Crystal; Symmetry; Functional; Result; expt.
CdSbSe2Cl; No. 12; r2SCAN+rVV10, without spin-orbit coupling, averaged at 300 K, over all directions; average hole effective mass 0.854 mₑ; -
Cs2BeO2; P21/c; r2SCAN, averaged at 300 K, over all directions; average hole effective mass 8.11 mₑ; -
CdKGeAs2; No. 2; r2SCAN+rVV10, averaged at 300 K; average hole effective mass 0.90 mₑ; -
SrWN3; P1; r2SCAN, averaged at 300 K, over all directions; average hole effective mass 1.75 mₑ; -
Ca5P3O12F; No. 176; r2SCAN, averaged at 300 K, over all directions; average hole effective mass 11.00 mₑ; -
Hg3SbI2Cl; No. 6; r2SCAN+rVV10, without spin-orbit coupling, averaged at 300 K; average hole effective mass 0.20 mₑ; -
Pb3BaTe4; No. 65; r2SCAN+rVV10, without spin-orbit coupling, averaged at 300 K, over all directions; average hole effective mass 0.53 mₑ; -
Bi2TiO5; Cmc21; r2SCAN, averaged at 300 K, over all directions; average hole effective mass 2.15 mₑ; -
scheelite-type Mo2YNaO8; No. 82; r2SCAN+rVV10, averaged at 300 K; average hole effective mass 3.30 mₑ; -
Cs2NaSbCl6 double perovskite; Fm-3m; r2SCAN+rVV10, averaged at 300 K; average hole effective mass 2.48 mₑ; -
distorted perovskite HfCaS3; -; r2SCAN, averaged at 300 K, over all directions; average hole effective mass 0.52 mₑ; -
Lu2SiI2; No. 166; r2SCAN, averaged at 300 K, over all directions; average hole effective mass 0.81 mₑ; -
CsTlSiS3; C2/m; r2SCAN+rVV10, averaged at 300 K; average hole effective mass 1.58 mₑ; -
InSb3Se6; P21/m; r2SCAN+rVV10, without spin-orbit coupling, averaged at 300 K, over all directions; average hole effective mass 1.54 mₑ; -
In2ScCl5; No. 15; r2SCAN+rVV10, averaged at 300 K; average hole effective mass 1.89 mₑ; -
Mg5P3O12F; No. 176; r2SCAN, averaged at 300 K, over all directions; average hole effective mass 4.82 mₑ; -
CdSb2O6; No. 162; r2SCAN, averaged at 300 K, over all directions; average hole effective mass 4.35 mₑ; -
Al2CaSe2S2; No. 166; r2SCAN+rVV10, averaged at 300 K; average hole effective mass 1.68 mₑ; -
ottemannite Sn2S3; No. 62; a calculation of effective masses (r2SCAN on HSE06+D3's structure, without spin-orbit coupling); "average hole effective mass 0.81 mₑ; hole effective mass in the lightest direction 0.56 mₑ; effective hole mass m_h* along the direction of largest mass 2.18 mₑ; hole density-of-states effective mass 1.33 mₑ; separation ΔE between the top valence band and the next lower band at the hole band edge 0.27 eV; closest approach in energy of the top valence band to the next lower band around the VBM 0.00 eV"; -
Cd2TeS; P-4m2; r2SCAN+rVV10, averaged at 300 K; average hole effective mass 0.56 mₑ; -
Bi4MgO9; P2/c; r2SCAN, averaged at 300 K, over all directions; average hole effective mass 2.67 mₑ; -
Al2MgGeN4; No. 121; r2SCAN, averaged at 300 K, over all directions; average hole effective mass 1.99 mₑ; -
GaTlTe2; No. 140; r2SCAN, averaged at 300 K, over all directions; average hole effective mass 0.59 mₑ; hole mass = 0.73 m_e (Hall effect analysis)
Lu2GeI2; No. 166; r2SCAN, averaged at 300 K, over all directions; average hole effective mass 0.83 mₑ; -
Sn2Bi2Te5; No. 164; r2SCAN+rVV10, averaged at 300 K; average hole effective mass 0.31 mₑ; -
Y2BeO4; Pnma; r2SCAN+rVV10, averaged at 300 K; average hole effective mass 2.64 mₑ; -
cubic perovskite SrSiO3; -; r2SCAN, averaged at 300 K, over all directions; average hole effective mass 1.58 mₑ; -
In2SrO4; No. 62; r2SCAN+rVV10, averaged at 300 K; average hole effective mass 4.18 mₑ; -
Mg2Te3O8; No. 15; r2SCAN, without spin-orbit coupling, averaged at 300 K, over all directions; average hole effective mass 1.73 mₑ; -
Au2Se3O10; No. 36; r2SCAN+rVV10, averaged at 300 K; average hole effective mass 3.33 mₑ; -
CaAs2O6; No. 162; r2SCAN, averaged at 300 K, over all directions; average hole effective mass 5.92 mₑ; -
orthorhombic SnSrO3; No. 62; r2SCAN, averaged at 300 K, over all directions; average hole effective mass 2.07 mₑ; -